DFT results

We ran r2SCAN meta-GGA on monoclinic GaIn4P2Sb3 (space group Cm, No. 8) and found that its volume is 29.9 Å³ per atom. We ran r2SCAN meta-GGA on antifluorite disodium selenide and found that its volume is 25.9 Å³ per atom. In the lab, it shows a volume of 26.31 Å³/atom (diffraction). We ran EAM (force field) on rhombohedral Fe-Pt-Ni compound FePt2Ni (space group R3m, No. 160) and found that its volume is 13.0 Å³ per atom. When MoSeS (space group C2/m) is calculated with PET-OMat-S+D3(BJ) (machine-learned potential), the volume is 18.6 Å³ per atom. When monoclinic barium calcium fluoride BaCa2F6 (space group C2/m, No. 12) is calculated with PBE+D3(BJ), the volume is 15.8 Å³ per atom. We ran DFT (PBEsol) on orthorhombic Pd-Au-Sn compound PdAuSn8 (space group C222, No. 21) and found that its volume is 24.2 Å³ per atom. We ran DFT (PBEsol) on cubic Fe-Ni compound FeNi (space group Pm-3m, No. 221) and found that its volume is 11.0 Å³ per atom. In experiments on FeNi (P4/mmm), the volume is 11.49 Å³/atom (diffraction). We ran r2SCAN+rVV10 on orthorhombic hafnium nitride bromide (space group Pmmn, No. 59) and found that its volume is 21.0 Å³ per atom. Measurements on it find a volume of 21.12 Å³/atom (diffraction).